compound & space group & system & functional & result & measured \\
\hline
VRu3 & I4/mmm & - & r2SCAN & density of states within about 0.2 eV of the Fermi level 1.056 states/eV per atom; mean Fermi velocity 4.412 10⁵ m/s & - \\
Ni & - & - & r2SCAN & density of states within about 0.2 eV of the Fermi level 1.307 states/eV per atom; mean Fermi velocity 3.365 10⁵ m/s; spin polarisation near the Fermi level -78.15 %; largest spin moment on one atom 0.737 μB & ordered moment 0.62 μB (for Ni, neutron scattering) \\
HfV3Al2C2 & P3m1 & - & BLYP & density of states within about 0.2 eV of the Fermi level 0.528 states/eV per atom & - \\
Al2Ir & I4_1/amd & on the lattice of Al2Cu & SG4 & density of states within about 0.2 eV of the Fermi level 0.385 states/eV per atom & - \\
Ba2Pd6SiAs & R-3m & - & PBEsol & density of states within about 0.2 eV of the Fermi level 0.404 states/eV per atom; shear modulus (Hill average) 27.36 GPa; Young's modulus (Hill average) 75.24 GPa; elastic constant C11 152.3 GPa; elastic constant C12 77.79 GPa; elastic constant C13 76.61 GPa & - \\
IrNiZn6 & Pmm2 & - & HISS & density of states within about 0.2 eV of the Fermi level 0.224 states/eV per atom & - \\
Cr2Ir & C2/m & - & PBEsol & density of states within about 0.2 eV of the Fermi level 0.952 states/eV per atom & - \\
MgZnInAl2 & I4mm & - & PBEsol & density of states within about 0.2 eV of the Fermi level 0.255 states/eV per atom & - \\